Computed values

ZnSn (space group P-6m2) was studied in PBEsol+D3(BJ), where its atomic volume equals 20.4 Å³/atom.

Zr2VIn3 (space group R-3m) was studied in PBEsol, where its polycrystalline transverse sound velocity equals 2.923 km/s and its elastic-constant Debye temperature TD equals 354.8 K.

Within r²SCAN+D3(BJ), β-gallium monoselenide (biaxially strained by +2% in the (10-10) plane, cell otherwise fixed) (remark: without LO-TO splitting) is found to have a highest Γ-point phonon frequency of 305 cm⁻¹. Experimentally, unstrained GaSe (hexagonal layered (beta), P63/mmc) has a highest zone-centre phonon of 306.4 cm⁻¹ (single crystal, Raman scattering).

Within PBEsol, PbMg3SeTe3 (space group Pmm2) is found to have an atomic volume of 34.5 Å³/atom.

TiSiC2 (space group P-4m2) was studied in PBEsol, where its compression modulus equals 190 GPa.

Fr2NaGaCl5F (space group I4mm) (under +5.4% shear between [110] and [001]) was studied in r²SCAN+D3(BJ)-ATM, where its strain energy Es equals 4.570 meV atom⁻¹ and its shear stress component equals 1.032 GPa.

Zn6S5Se (space group C222) was studied in HSE06, where its calculated lowest direct bandgap equals 3.170 eV.

Pb4CdSTe4 (space group R-3m) (uniaxial ε_[1-100] = +3%, ε⊥ = 0) was studied in HSE06, where its calculated energy gap equals 0.99 eV.

Within PBEsol+SOC, CaPdH6 (space group R-3m) is found to have an atomic volume of 8.8 Å³/atom.

PTaO4 (space group Cm) was studied in PBEsol (remark: without LO-TO splitting), where its highest Γ-point phonon frequency equals 881 cm⁻¹.

Within HSE06, monoclinic tungstia (space group P21/c) (+1% strain applied along the [010] axis) (remark: doubtful: the cells may differ in a second way, such as a distortion that only some of them made, so their differences needn't come from the stated change) is found to have a calculated lowest direct bandgap of 2.594 eV, a strain energy Es of -1.156 meV atom⁻¹ and a longitudinal stress in uniaxial tension (+) or compression (−) of -1.039 GPa. As measured, unstrained WO3 (P21/c) has a smallest direct gap of 3.5 eV (direct optical gap, photoelectrochemical).

Within PBEsol, LiMgH3 (space group R3c) (+0.75% shear strain between [11-20] and [1-100]) is found to have a frequency of the lowest Γ-point optical mode (negative values denote imaginary frequencies) of 199.2 cm⁻¹, an orientationally averaged electronic relative permittivity εr,∞ of 4.184 and a static refractive index n(0) averaged over directions of 2.045.

HfZrTa2Ge2 (space group I4mm) (-0.5% strain applied along the [110] axis) was studied in MACE-MPA-0 (machine-learned potential), where its strain energy Es equals 0.446 meV atom⁻¹ and its longitudinal stress in uniaxial tension (+) or compression (−) equals -1.530 GPa.

Within r²SCAN, Ru6GeSi2 (space group P-62m) is found to have a DOS within ~0.2 eV of EF of 0.790 states/eV per atom.

SrPt3P (space group I4mm) was studied in r²SCAN+SOC, where its DOS within ~0.2 eV of EF equals 0.629 states/eV per atom.

Au3Sn6BiSb2 (space group C2/m) was studied in r²SCAN+SOC (remark: doubtful: it includes the strain energy of another functional's geometry), where its energy of mixing ΔE_mix (reference states: AuSn2Sb and AuSn2Bi, both in space group R-3m) equals 3.184 meV atom⁻¹.

Within PBEsol, Ga3NSbAs (space group Cc) is found to have a longitudinal wave velocity of the polycrystalline aggregate of 4.803 km/s, a polycrystalline transverse sound velocity of 2.702 km/s and an elastic-constant Debye temperature TD of 330.8 K.

Within SOGGA, CaCuSi2 (space group P63/mmc) (remark: doubtful: the k-mesh, or the interpolation on it, may be too coarse) is found to have a DOS within ~0.2 eV of EF of 0.319 states/eV per atom.

FrAgCu2TeSe (space group Cm) (1 + 1 superlattice) was studied in TASK, where its electron effective mass equals 0.56 m_0.

Within PET-OMat-S (machine-learned potential), Ga3P2As (space group P-4m2) is found to have an atomic volume of 21.8 Å³/atom.

Bi3SbTe4S2 (space group Pm) was studied in MGGAC, where its electron effective mass equals 0.15 m_0.

Within PBEsol, zinc-blende boron monophosphide (-2.4% strain applied along the [001] axis) (remark: without LO-TO splitting) is found to have a highest Γ-point phonon frequency of 823 cm⁻¹. When unstrained BP (zinc blende, F-43m) is measured, the highest zone-centre phonon is 794 cm⁻¹ (300 K, Raman scattering).

Within LDA, BaNiGe (space group P4/nmm) (constrained to the CaNiGe lattice) is found to have a DOS within ~0.2 eV of EF of 0.827 states/eV per atom.

Within r²SCAN, Mg2GeZnO4 (space group Pmm2) (constrained to the Mg2SnZnO4 lattice) is found to have a mean NN distance of 2.052 Å and a mean Ge-site bond distance (CN = 4) of 2.147 Å.